Calculated properties

1. Li2HgSnTe4 [I-42m, #121], Pb_Sn, substitution level 1/4: HSE06 calculated maximum bandgap in the neighbourhood of the Fermi energy 0.876 eV, calculated gap between the highest occupied and lowest unoccupied levels 0.876 eV
2. ZrRhAs [F-43m, #216]: r2SCAN calculated band gap 1.47 eV
3. PtPd5As [P4/mmm, #123], Al_As, substitution level 1/4: HSE06 density of states within about 0.4 eV of the Fermi energy 0.415 states/eV per atom
4. Ta2VN3 [P-6m2, #187], neutral B_i, 24-atom supercell, referenced to the pure elements: PET-OMat-S (machine-learned potential) energy of formation 4.91 eV
5. (11-20) MgTiN2 surface [R-3m, #166], film thickness 10.5 Å: LDA electron affinity (EA) 3.85 eV
6. Ca2LaTaN4 [Pmn21, #31]: r2SCAN calculated maximum bandgap in the neighbourhood of the Fermi energy 2.526 eV, calculated gap between the highest occupied and lowest unoccupied levels 2.526 eV
7. Zr6Fe7 [R-3m], (10-11) surface, 12.7 Å film: r2SCAN (remark: doubtful) work function 3.51 eV
8. Mg5Pt2 [C2/c], (001) surface, 11.2 Å film: HSE06 work function 3.83 eV
9. geikielite (magnesium titanate), Pd_Mg, substitution level 1/8: r2SCAN unit-cell parameter a 5.071 Å, cell parameter along the c axis 13.97 Å, doped-site bond distance d_avg, averaged over the 6 nearest neighbours 2.187 Å, change in cell volume per atom 1.340 %
10. CdSnSCl2 [Cmcm, #63], O_Cl, substitution level 1/12: HSE06 (remark: doubtful: it includes the strain energy of another functional's geometry) substitution energy E_sub 0.97 eV
11. Ir4Pt2AlCo5 [I4/mmm, #139]: PET-OMat-S (machine-learned potential) volume per atom 13.1 A^3/atom
12. K3LiIrO4 [C2/c, #15], neutral Va_K (4-fold site), 36-atom supercell: BEEF-vdW total magnetic moment per cell 11 Bohr magnetons, largest atomic spin magnetic moment 1.538 Bohr magnetons
13. Mg2CoBr6 [P-31m, #162]: rev-vdW-DF2 largest atomic spin magnetic moment 2.431 Bohr magnetons
14. Ga2Ti2O7 [P21/c, #14]: GAM harmonic mean of the directional hole effective masses 1.784 m_e
15. (001) SnGe surface [Pmma, #51], H-capped slab of thickness 6.2 Å: PBEsol electron affinity (EA) 4.26 eV
16. TaW3Se6Te2 [Pmm2, #25], Bi_W (site 2 of 3), substitution level 1/6: LDA density of states within about 0.4 eV of the Fermi energy 0.441 states/eV per atom
17. TaMoFe4, (10-10)-cut slab, thickness ~8 Å, Ru replacing the outermost Fe atoms: r2SCAN (remark: doubtful) work function 4.40 eV
18. (100) In3Al2AsSb4 surface [I-4m2, #119], film thickness 4.5 Å: WC electron affinity (EA) 3.95 eV
19. (010) RbC surface [Pnma, #62], film thickness 9.4 Å: r2SCAN (remark: doubtful: it includes the strain energy of another functional's geometry) surface energy σ 0.28 J/m^2
20. ruthenium monoboride [P-6m2, #187], Ag_Ru, substitution level 1/18: r2SCAN unit-cell parameter a 2.884 Å, cell parameter along the c axis 2.829 Å, doped-site bond distance d_avg, averaged over the 6 nearest neighbours 2.310 Å, change in cell volume per atom 1.341 %
21. (110) HgTl surface [Pm-3m, #221], film thickness 8.0 Å: r2SCAN mean NN distance 3.291 Å, film thickness (nucleus to nucleus) 5.533 Å, shortest interatomic distance 3.264 Å
22. (101) CaTaGe surface [P4/nmm, #129], film thickness 14.3 Å: PBEsol density of states within about 0.2 eV of the Fermi energy 0.615 states/eV per atom
23. matlockite-type barium hydride chloride: r2SCAN volume per atom 23.3 A^3/atom [lab value: volume 23.32 Å³/atom (diffraction)]
24. Pb2Cd6Se4TeS3 [Fmm2, #42]: r2SCAN (remark: doubtful: the cell and its end members may not have kept one structure) alloy formation enthalpy from the Pmm2 parent compounds PbCd3Se2Te2 and PbCd3Se2S2 2.049 meV per atom